| compound | functional | average volume per atom [Å^3/atom] | measured |
|---|---|---|---|
| B2 TlCl | r2SCAN meta-GGA | 28.3 | volume = 29.68 Å³/atom (diffraction) |
| 7M-Ca2Ta2O7 | DFT-LDA | 12.4 | Ca2Ta2O7 (Fd-3m): volume = 12.67 Å³/atom (diffraction) |